compound  symmetry  system  measured  method  result
Sb2BrClF4  No. 6  -  -  hybrid DFT (HSE06)  computed smallest direct gap 5.26 eV
Ba2CaB6O12  No. 148  -  -  hybrid DFT (HSE06)  computed smallest direct gap 7.03 eV; mass per unit volume 3.55 g/cc; ΔE vs. competing phases -4 meV per atom
SrPtN  No. 123  wavelength: 633, thickness: 10  -  DFT (PBE)  smallest eigenvalue of the plasma frequency tensor 1.88 eV; spectral width of the transparent region above the lowest plasmon frequency 0.00 eV; optical reflectivity at a wavelength of 633 nm 47 %; −ε′/ε″ (633 nm) 0.00; perceptual lightness L* 75; a* -3
Rb3BiO4  No. 31  -  -  r2SCAN+rVV10  mass per unit volume 4.82 g/cc; cohesive energy E_c 3.46 eV per atom
CsGaO2  No. 15  -  -  DFT (r2SCAN)  atomic volume 21.6 Å³ per atom
lithium hexafluoroaluminate  No. 166  -  -  r2SCAN+rVV10  atomic volume 11.9 Å³ per atom
Cs3CdBr5  No. 140  -  volume 40.29 Å³/atom (diffraction)  r2SCAN+rVV10  atomic volume 39.0 Å³ per atom
Cs3P7  No. 76  -  -  an independent-particle absorption spectrum (r2SCAN, shifted to HSE06's gap)  589 nm birefringence 0.014; n(589 nm) 2.39; computed absorption onset offset E_onset − E_g 0.06 eV
LaV2B6  Immm  -  -  DFT (PBE)  enthalpy of formation -0.65 eV per atom
NaYI3  No. 182  -  -  r2SCAN+rVV10, from the optical spectrum  plasma frequency of the conduction electrons 2.17 eV
Mo3B2  Cmmm  -  -  time-dependent LDA  main peak position of the TDDFT energy-loss function 25.9 eV
HgZn(SeCN)4  No. 82  -  -  DD-RSH-CAM with spin-orbit coupling  computed electronic band gap 4.60 eV